{"formula": "TbPdC₂", "sg": "#38", "xc": "DFT (PBEsol)", "magnetic moment [μB per atom]": 1.45}
{"formula": "Ag3PrBi2", "sg": "P-3m1", "xc": "DFT (PBEsol)", "magnetic moment [μB per atom]": 0.35}
{"formula": "Mg₂CrTaN₄", "sg": "#10", "case": "uniaxial strain ε = +1.5% along [100]", "xc": "HSE06 hybrid DFT", "magnetic moment [μB per atom]": 0.00}
{"formula": "Ba₂Mo₃O₈", "sg": "#12", "xc": "DFT (PBEsol)", "magnetic moment [μB per atom]": 0.45}
{"formula": "CaCo3SiGe3O12", "sg": "R-3", "xc": "HSE06 hybrid DFT", "magnetic moment [μB per atom]": 0.45}
{"formula": "L12 CrPt3", "sg": "Pm-3m", "xc": "HSE06 hybrid DFT", "magnetic moment [μB per atom]": 0.78, "experiment": "net moment 0.63 μB/atom (from the magnetisation, on an annealed alloy)"}
{"formula": "RuZn", "sg": "#221", "xc": "DFT (PBEsol)", "remark": "doubtful", "magnetic moment [μB per atom]": 0.38}
{"formula": "Fe2CoNiGe8", "sg": "Immm", "case": "+0.8% biaxial strain in the (010) plane", "xc": "AM05", "magnetic moment [μB per atom]": 0.10}